## 1T-Se2Ta, -0.75% biaxial strain in the (0001) plane
rev-vdW-DF2 results
remark: without LO-TO splitting
highest Γ-point phonon frequency: 262 1/cm

## alpha-GeSe (Pnma, No. 62), -2% biaxial strain in the (100) plane
rVV10 results
remark: without LO-TO splitting
highest Γ-point phonon frequency: 206 1/cm
measured: unstrained GeSe (gamma, hexagonal layered, P63mc): highest zone-centre phonon = 269 cm⁻¹ (Raman spectroscopy)